First-principles data

HSE predicts that tetragonal Cu₂Sr₂GeSi (P4mm) has a theoretical Eg of 0.00 eV.
GGA-PBEsol gives trigonal AuCu (P3̄m1) a theoretical Eg of 0.00 eV.
HSE predicts that orthorhombic Zr₂PbBaO₆ (Imm2) has a theoretical Eg of 4.77 eV.
GW (G₀W₀@r²SCAN) predicts that Mg2V2I3Br5 (Cm) (remark: not the ground state) has a theoretical Eg of 3.65 eV.
r²SCAN0+SOC gives γ-tungsten trioxide (+3% axial strain along [010] at fixed cross-section) a theoretical Eg of 3.83 eV. Experimentally, unstrained WO3 (P21/c) has a band gap of 2.75 eV (crystalline).
HSE predicts that tetragonal W₅Nb₃ (I4̄m2) has a theoretical Eg of 0.00 eV.
MS2 gives Rb2PdH2 (I4/mmm) (on the lattice of Cs2PdH2) a theoretical Eg of 1.08 eV.
r²SCAN predicts that monoclinic Ga₅P₃As₂ (Cm) has a theoretical Eg of 1.65 eV. In the lab, GaAs0.4P0.6 (alloy, F-43m) shows a band gap of 2.1 eV (300 K).
HSE gives monoclinic bismuth dioxide (C2/c) a theoretical Eg of 2.35 eV. Experimentally, it has an optical gap of 2.0 eV (monoclinic, powder, UV-Vis diffuse reflectance).
SCAN gives Zr3Pd4As4 (I-42m) (on the lattice of Zr3Pd4Sb4) a theoretical Eg of 0.64 eV.
M05-2X predicts that rhombohedral BiScBa₂O₆ (R3̄) (-2% biaxial strain parallel to (0001)) (remark: doubtful: the cell's symmetry or starting geometry may have kept it from a lower structure) has a theoretical Eg of 7.17 eV.
HSE gives monoclinic NbTaBaO₆ (Cm) (+0.75% [001] uniaxial strain) a theoretical Eg of 5.18 eV.